Calculated properties

At the TPSS level, rock-salt titanium(III) nitride (Fm-3m) shows a volume of 9.6 Å³ per atom. Experiment gives it a volume of 9.49 Å³/atom (diffraction).

At the BLYP level, rutile HfO2 (P42/mnm) shows a calculated band gap of 3.93 eV. When HfO2 (amorphous) is measured, the band gap is 5.7 eV (electron energy loss spectroscopy).

According to PBE+D3(BJ), SnHgSe2 (Cm) has a shortest distance from Sn to its first shell of neighbours of 2.624 Å and a longest distance from Sn to its first shell of neighbours of 2.738 Å.

At the PBE+U level, BaYFe3O7 (Cmm2) shows a volume of 15.3 Å³ per atom.

At the PET-OMAD-S (machine-learned potential) level, HfZr4CN4 (Imm2) (remark: without LO-TO splitting) shows a highest zone-center phonon frequency of 593 cm⁻¹.

According to PET-OMat-S (machine-learned potential), CrFePt2Cd2 (R3m) (remark: not the ground state) has an elastic constant C44 of 10.18 GPa.

At the PBE level, WMoSe6 (P4mm) shows a volume of 37.6 Å³ per atom.

According to PBE, a sheet of Cr2PbGeI2 has a net magnetic moment of 1.36 μB per atom.

At the HSE06@PBE level, Mg2PBr (P-6m2) shows a calculated smallest direct gap of 1.635 eV.

At the LDA level, Pd2Se3S (P2_1) (-1% uniaxial strain along [010]) (remark: doubtful) shows a density of states within about 0.4 eV of the Fermi level of 0.209 states/eV per atom.

At the PBE level, Ni3Al4 (R-3m) (+4.5% shear strain between [0001] and [1-100]) shows a density of states within about 0.2 eV of the Fermi level of 0.569 states/eV per atom.

At the MACE-MPA-0 (machine-learned potential) level, IrNiSi4 (P4/mmm) shows a shear modulus (Hill average) of 40.20 GPa, a Young's modulus (Hill average) of 111.8 GPa, an elastic constant C11 of 226.8 GPa, an elastic constant C12 of 134.2 GPa, an elastic constant C13 of 148.1 GPa and an elastic constant C33 of 217.2 GPa.